DFT results

HSE06 gives Sc2Ge3Br12 in Pm a computed band gap of 3.2 eV. HSE06 predicts that X2-Lu2SiO5 in C2/c has a computed band gap of 6.2 eV. As measured, it has an optical gap of 6.6 eV (8 K). r2SCAN+U gives Mn3Cd2O8 in C2/m a computed band gap of 1.8 eV. HSE06+D3 gives W3O7(PO4)F in P1 a computed band gap of 2.7 eV. HSE06 gives Na3SeS2 in P321 a computed band gap of 1.4 eV. HSE06 gives ordered Sc0.25Ga0.75N in Cmcm a computed band gap of 3.6 eV. HSE06 gives Na2LiSb in F-43m a computed band gap of 1.3 eV. HSE06 predicts that vacancy-ordered double perovskite Cs2TeCl6 in Fm-3m has a computed band gap of 3.4 eV. Experimentally, it has an optical gap of 2.51 eV (powder, optical absorption edge). DD-r2SCANH with spin-orbit coupling gives Al3Ga5PdO14 in Cm a computed band gap of 4.2 eV. r2SCAN predicts that Nb7ScNa26O32 in P1 has a computed band gap of 3.2 eV. r2SCAN predicts that Bi2MgO6 in P42/mnm has a computed band gap of 0.1 eV. Measurements on it find an optical gap of 1.8 eV (diffuse reflectance). HSE06 predicts that BiLaO3 in R3c has a computed band gap of 4.4 eV.